Q: What does r2SCAN meta-GGA give for CuCNTe (space group No. 160) (remark: without LO-TO splitting)?
A: The highest phonon wavenumber at q = 0 (without LO–TO splitting) is 2210 1/cm.

Task: estimate the HSE06 hybrid DFT result for HfZr3Hg2 (space group No. 99).
Answer: second-order elastic constant C33 132.3 GPa, second-order elastic constant C44 97.02 GPa, Hill-averaged Poisson ratio 0.314, isotropic aggregate VP 4.071 km/s, isotropic aggregate VS 2.119 km/s and Debye temperature from elastic wave velocities 251.0 K

Q: What does SevenNet-l3i5 (machine-learned potential) give for SrAlSi2 (space group P-3m1)?
A: The formation energy is -0.33 eV per atom.

Q: What does r2SCAN meta-GGA give for ScYAl2N4 (space group No. 10) (cell parameters taken from ScInAl2N4)?
A: The avg. NN distance rNN is 2.107 Å and the mean bond length between the Y site and its 6 nearest neighbours is 2.278 Å.

Q: What does PET-MAD-S 1.6 (machine-learned potential) give for Tl2Sn2S3 (space group No. 12)?
A: The B0 is 25 GPa.

Task: estimate the Tersoff (force field) result for 6H-SiC (space group P63mc) (+1% biaxial strain in the (10-10) plane).
Answer: volume per atom 10.3 Å^3/atom
As measured, unstrained SiC (6-layer polytype, P63mc) has a volume of 10.36 Å³/atom (diffraction).

Q: What does DFT-LDA give for Ga5P4As (space group No. 160)?
A: The volume per atom is 20.2 Å^3/atom.

Q: What does r2SCAN+D3(BJ)-ATM give for RhPtZnGa (space group No. 47)?
A: The computed bandgap is 0.00 eV.

Task: estimate the optB88-vdW result for Ga2O3 (space group No. 160) (ε_biax = -1.5% in the (0001) plane, all other strains zero).
Answer: computed lowest direct bandgap 1.846 eV
In the lab, unstrained Ga2O3 (β, C2/m) shows a smallest direct gap of 4.9 eV (ARPES).

Q: What does mBEEF give for HgAl2Se2 (space group R-3m)?
A: The volume per atom is 30.6 Å^3/atom.

Task: estimate the r2SCAN meta-GGA result for PbSnTeSe (space group No. 11) ([100], [010] shear strain component = +1.2%).
Answer: computed lowest direct bandgap 0.408 eV

Task: estimate the B3PW91 result for MgZn3O4 (space group No. 38).
Answer: computed bandgap 3.31 eV
Experiment gives Mg0.25Zn0.75O (alloy, wurtzite, P63mc) a band gap of 3.8 eV (film, 300 K, optical absorption).

Q: What does r2SCAN meta-GGA give for Ga2Al2N3As (space group Cmm2) (remark: without LO-TO splitting)?
A: The highest phonon wavenumber at q = 0 (without LO–TO splitting) is 589 1/cm.

Task: estimate the DFT (PBEsol) result for Cs2LiRhBr6 (space group No. 164).
Answer: formation energy -1.39 eV per atom

Q: What does vdW-DF-C09 give for Ag2CdZrS4 (space group No. 121) ((100) plane strained biaxially by -1.5%) (remark: doubtful: this method may have relaxed the cell to another structure than the given one; without LO-TO splitting)?
A: The highest phonon wavenumber at q = 0 (without LO–TO splitting) is 363 1/cm.

Task: estimate the DFT (PBEsol) result for SrCAs2 (space group No. 166).
Answer: formation energy 0.27 eV per atom

Q: What does PET-OMat-S (machine-learned potential) give for RhCu3 (space group No. 47)?
A: The lowest Γ-point phonon frequency excluding acoustic modes (imaginary reported as negative) is 115.3 1/cm.

Q: What does DFT (PBEsol) give for KTlGeCl5Br (space group No. 44)?
A: The volume per atom is 26.1 Å^3/atom.

Task: estimate the PET-MAD-S 1.6 (machine-learned potential) result for In5GaAsPSb4 (space group Cm) (-0.5% uniaxial strain along [100]).
Answer: lowest Γ-point phonon frequency excluding acoustic modes (imaginary reported as negative) 36.88 1/cm

Q: What does HSE06 hybrid DFT give for ZnAl6SnN8 (space group No. 111)?
A: The computed lowest direct bandgap is 3.447 eV.

Task: estimate the PET-OMat-S+D3(BJ) (machine-learned potential) result for Al3NAs2 (space group No. 119).
Answer: average lattice thermal conductivity at 300 K 21.74 W/m-K, in-plane (⊥ c) lattice thermal conductivity at 300 K 24.15 W/m-K and Tr(κL)/3 at 300 K with zero isotopic mass variance 21.74 W/m-K

Task: estimate the r2SCAN+SOC result for ScPtPdIn (space group No. 216) ((111) plane strained biaxially by -2.4%).
Answer: average DOS within approximately ±0.2 eV of the Fermi level 0.445 states/eV per atom, average band velocity magnitude at EF 6.820 10⁵ m/s, energy difference ΔE with respect to the unstrained lattice 17.11 meV per atom and mean in-plane stress σ∥ (positive = tensile) -6.662 GPa

Q: What does DFT (PBEsol) give for hexagonal close-packed Ti ((10-10) plane strained biaxially by +0.5%)?
A: The electron-phonon coupling constant λ is 0.606 and the electronic MFP λe (T = 300 K) is 2.609 nm.
Measurements on unstrained Ti (P63/mmc) find an electron–phonon coupling constant of 0.38 (by McMillan's formula, from Tc and Debye temperature, mu* = 0.13).

Q: What does r2SCAN meta-GGA give for Zn6S3Te2Se (space group No. 5)?
A: The average electron effective mass is 0.17 m_0.

Q: What does DFT (PBEsol) give for Sc2Rh6B (space group No. 225)?
A: The lowest Γ-point phonon frequency excluding acoustic modes (imaginary reported as negative) is 122.0 1/cm, the electron-phonon coupling constant λ is 0.255 and the electronic MFP λe (T = 300 K) is 9.538 nm.

Task: estimate the DFT (PBEsol) result for AgZnSO4F (space group No. 15).
Answer: volume per atom 12.0 Å^3/atom

Task: estimate the Stillinger-Weber (force field) result for Hg4SeTe3 (space group No. 121) (remark: without LO-TO splitting).
Answer: highest phonon wavenumber at q = 0 (without LO–TO splitting) 200 1/cm

Q: What does r2SCAN meta-GGA give for WAlS4 (space group Cmmm)?
A: The average DOS within approximately ±0.4 eV of the Fermi level is 0.514 states/eV per atom and the highest Γ-point phonon frequency of the simulation cell is 464.6 1/cm.

Task: estimate the PBEsol+D3(BJ) result for Li2CdSnS4 (space group I-42m).
Answer: computed bandgap 1.90 eV
As measured, Li2CdSnS4 (orthorhombic, Pmn21) has a band gap of 3.26 eV.

Task: estimate the HSE06 hybrid DFT result for Ag2Ni5 (space group No. 139) (remark: doubtful: the cell isn't fully relaxed).
Answer: formation energy 0.09 eV per atom

Q: What does HSE06 hybrid DFT give for BeAg2SnTe4 (space group No. 121) ([100], [001] shear strain component = +0.75%) (remark: doubtful)?
A: The computed lowest direct bandgap is 0.364 eV.

Task: estimate the PET-OMat-S (machine-learned potential) result for Cd2Zn3Se3Te2 (space group No. 160) (ε_biax = +1% in the (11-20) plane, all other strains zero) (remark: without LO-TO splitting).
Answer: highest phonon wavenumber at q = 0 (without LO–TO splitting) 211 1/cm